Lattice constant a: calculated and measured

LiRhF6 (R-3). Calculations give 4.894 Å with DFT (r2SCAN) and 5.195 Å with DFT (PBE). Measurements give 5.02 Å (diffraction) and 5.02 Å (299 K, synchrotron powder XRD).

CeAgGe (P63mc). Calculations give 4.498 Å with DFT (PBEsol). Experiment gives 4.544 Å (diffraction).

TiGa2 (I41/amd). Calculations give 3.905 Å with DFT (r2SCAN). In the lab it is 3.929 Å (HfGa2 type).

full-Heusler LuPd2Pb. Calculations give 6.717 Å with DFT (PBEsol). In the lab it is 6.73 Å (powder X-ray diffraction).

ReAl12 (Im-3). Calculations give 7.481 Å with DFT (r2SCAN). Experiment gives 7.527 Å (WAl12 type) and 7.528 Å (cubic).

W4Co2C (Fd-3m). Calculations give 11.3 Å with DFT (PBE). In the lab it is 11.21 Å.

AuCu3-type LuGa3. Calculations give 4.219 Å with DFT (PBE), 4.17 Å with DFT (r2SCAN) and 4.144 Å with DFT (PBEsol). Measurements give 4.169 Å (diffraction) and 4.19 Å (Cu3Au type).

NaSr3Be3B3O9F4 (R3m). Calculations give 10.51 Å with DFT (r2SCAN). Measurements give 10.447 Å (93 K, diffraction).